DFT results

tantalum(V) nitride (Ta$_3$N$_5$) [Cmcm], -3.6% biaxial strain in the (001) plane; CHGNet 0.3.0+D3(BJ) (machine-learned potential); average volume per atom 12.5 Å³ per atom; vs measured: unstrained Ta3N5 (Cmcm): volume 12.73 Å³/atom (diffraction)
PdCoFe$_2$ [P4/mmm], -0.5% biaxial strain in the (001) plane; GGA-PBEsol; average volume per atom 12.2 Å³ per atom
ordered Na$_{0.5}$Li$_{0.5}$NbO$_3$ [R3], +0.8% biaxial strain in the (11-20) plane; GGA-PBE; c-axis lattice parameter 14.13 Å; volumetric mass density 4.337 g cm⁻³; avg. NN distance r$_{NN}$ 1.957 Å; minimum distance from Na to its nearest neighbors 2.348 Å; longest Na–neighbour distance in the first coordination sphere 2.542 Å; lattice strain Δd/d$_0$ of the (11$\bar{2}$0) planes -0.482 %
FeTlRb$_2$F$_6$ [Fm$\bar{3}$m]; PBE+U; average volume per atom 19.7 Å³ per atom